Compound  Space group  Case  Method  Remark  Result  experiment
monoclinic Pd3IrGe4  C2/m  -  GGA-PBEsol  -  density of states within about 0.2 eV of the Fermi energy 0.324 states/eV per atom; isotropic shear modulus μ (Hill approximation) 42.75 GPa; aggregate Young's modulus Y (VRH) 117.2 GPa; ν_VRH 0.370; longitudinal sound speed in the polycrystalline material 4.487 km/s; shear sound speed (polycrystalline) 2.036 km/s  -
MnZnF4  P21212  -  PBEsol+DMFT  -  largest screened d-shell local moment in the paramagnetic phase 4.921 μ_B; maximum instantaneous local moment of a d shell 4.929 μ_B  -
FeCo2Pd  P3m1  -  HSEsol  -  magnetic moment per atom 1.91 μB/atom  -
NiCr2S4  C2/m  -  r²SCAN  -  density of states within about 0.2 eV of the Fermi energy 0.544 states/eV per atom; spin polarisation near the Fermi level -20.11 %; highest spin magnetic moment among all atomic sites 2.869 μ_B  ordered moment = 1.57 μB (for Cr, 1.8 K, powder neutron diffraction)
monoclinic CoTeBr  P2_1/m  -  rev-vdW-DF2  without LO-TO splitting  highest-frequency Γ mode without LO–TO splitting 264 1/cm  -
SnAsSe2  P21/m  on the lattice of SnSbSe2  HSE  -  density of states within about 0.2 eV of the Fermi energy 0.177 states/eV per atom  -
tetragonal MgRu2CoC  P4/mmm  -  RPA@PBEsol  doubtful: it includes the strain energy of another functional's geometry  enthalpy of formation 0.07 eV/atom  -
RuCo2CuRh2Al6  Pmm2  -  PET-OMat-S (machine-learned potential)  -  bulk modulus 170 GPa  -
tetragonal Li2BaCrO4  I-42m  ↑↑↓↓ spin order  GGA-PBEsol  -  highest spin magnetic moment among all atomic sites 1.434 μ_B; E − E(FM start) -1.087 meV per Cr atom  -
nickeline (NiAs)  P6_3/mmc  (0001) biaxial strain, ε∥ = +2.25%, ε⊥ = 0  GGA-PBEsol  -  density of states within about 0.2 eV of the Fermi energy 0.640 states/eV per atom; Fermi velocity averaged over the Fermi surface 5.118 10⁵ m/s; E(ε) − E(0) 13.93 meV/atom; average in-plane stress (σxx + σyy)/2 (tensile > 0) 6.817 GPa  -
BaCu4P2  R-3m  -  PET-OMat-S (machine-learned potential)  -  enthalpy of formation -0.38 eV/atom  -
tetragonal Cs2MgSnTe4  I-42m  -  r²SCAN  -  min. optical phonon freq. at Γ (imag. as negative) 41.93 1/cm  -